ilmenite NiTiO3 (R-3); B3LYP (remark: not the ground state; without LO-TO splitting); highest zone-center phonon: 709 cm⁻¹; vs observed: highest zone-centre phonon 705 cm⁻¹ (powder, Raman spectroscopy)
Sr2YScPt4Zn2 (C222); PET-OMat-S (machine-learned potential); lowest optical phonon at the zone centre (negative if imaginary): 46.25 cm⁻¹
Y2RuTe (R-3m); DFT (PBEsol); volume: 25 Å³ per atom
Al4NAs2Bi (I-4); HSE06 hybrid DFT; calculated band gap: 0.3 eV
ScAgSn (Imm2), on the lattice of ScAgGa; r2SCAN meta-GGA; calculated band gap: 0.0 eV
Ni5Si (Cmmm); r2SCAN meta-GGA; density of states within about 0.2 eV of the Fermi level: 0.787 states/eV per atom; spin polarisation near the Fermi level: -51.86 %; largest spin moment on one atom: 0.445 μB
BaSiF6 (Fm-3m); DFT (PBEsol); shear modulus (Hill average): 17.52 GPa; Young's modulus (Hill average): 47.10 GPa; elastic constant C11: 126.6 GPa; elastic constant C12: 12.35 GPa; elastic constant C44: 5.63 GPa
Ti3Pt2PdIn2Al (Amm2); r2SCAN+rVV10+SOC (remark: doubtful: the average over energy may be far from the value at the Fermi level itself, and can even change the other way); density of states within about 0.2 eV of the Fermi level: 0.597 states/eV per atom